Simulation summary

PBE predicts that TiFeCo2 (space group Fm-3m, cubic) has a magnetic moment of 1.35 Bohr magnetons per atom.
LDA (VWN) gives CoCu (space group P-3m1, trigonal) a magnetic moment of 0.77 Bohr magnetons per atom.
LDA (VWN) gives MgCdCr4Se8 (space group F-43m, cubic) a magnetic moment of 0.86 Bohr magnetons per atom.
MS2 predicts that an ultrathin sheet of Cr2I2ClBr3 has a magnetic moment of 0.75 Bohr magnetons per atom.
rVV10 predicts that L10 CoPt (space group P4/mmm) has a magnetic moment of 1.11 Bohr magnetons per atom. Experimentally, it has a net moment of 1.2 μB/atom.
vdW-DF2 gives a (10-10) slab of CoPd (space group P-3m1, trigonal) (film 9.1 angstroms in thickness) a magnetic moment of 1.04 Bohr magnetons per atom.
LDA gives L12 FeNi3 (space group Pm-3m, cubic) a magnetic moment of 1.15 Bohr magnetons per atom. When FeNi3 (Pm-3m) is measured, the saturation moment per atom is 1.2 μB (Cu3Au type, ordered, approximate).
PBEsol predicts that a (100) slab of Nb2CrMnP2 (space group Pmn21, orthorhombic) (film 5.3 angstroms in thickness) has a magnetic moment of 0.65 Bohr magnetons per atom.
PBE predicts that a (001)-cut slab of HfO2 (approximately 8 Å thick, with V on the outermost Hf sites) has a magnetic moment of 0.13 Bohr magnetons per atom.
PBE gives Mn3Sn (space group P63/mmc) a magnetic moment of 1.25 Bohr magnetons per atom.
r²SCAN gives VCo2Al (space group Fm-3m) a magnetic moment of 0.50 Bohr magnetons per atom. As measured, VCo2Al (Fm-3m) has a saturation moment per atom of 0.46 μB (L2_1).
PBEsol predicts that the (0001) surface of hcp Co (space group P63/mmc) (7.9 Å film) has a magnetic moment of 1.66 Bohr magnetons per atom.